HfZrN2 (space group Pmmn), +2% biaxial strain in the (001) plane
functional: DFT-r2SCAN
volume: 12 Å³/atom

rocksalt lithium hydride, (111) biaxial strain, ε = -1.2%
functional: DFT-PBE
volume: 8 Å³/atom
expt.: unstrained LiH (Fm-3m): volume = 8.45 Å³/atom (diffraction)

Mn2Al2PbSn (space group P4mm)
functional: DFT (LDA)
volume: 17 Å³/atom

Ba3Mg2ZnB3O9F3 (space group R3)
functional: DFT-PBE
volume: 14 Å³/atom

hexagonal Ti2Zr (space group P6/mmm), (0001) biaxial strain, ε = +1.5%
functional: EAM (force field)
volume: 20 Å³/atom

TiRu3O8 (space group Immm), +0.8% biaxial strain in the (001) plane
functional: GFN1-xTB (tight binding)
volume: 10 Å³/atom

PbSb2O6-type SrSb2O6 (space group P-31m), -1.2% biaxial strain in the (0001) plane
functional: RPBE
volume: 16 Å³/atom
expt.: unstrained SrSb2O6 (P-31m): volume = 14.35 Å³/atom (294 K, diffraction)

rhombohedral As2Te2S (space group R3m)
functional: MACE-MPA-0+D3(BJ) (machine-learned potential)
volume: 24 Å³/atom

tetragonal TaYN2F2 (space group P-4m2)
functional: SevenNet-0 (machine-learned potential)
volume: 12 Å³/atom

rhombohedral Al2GaInO6 (space group R3), -1.5% axial strain in the [11-20] direction
functional: DFT-PBE
volume: 10 Å³/atom

rhombohedral HgPb3Te4 (space group R3m)
functional: DFT-PBE
volume: 45 Å³/atom

cubic titanium orthosilicate (space group F-43m)
functional: DFT (LDA)
volume: 20 Å³/atom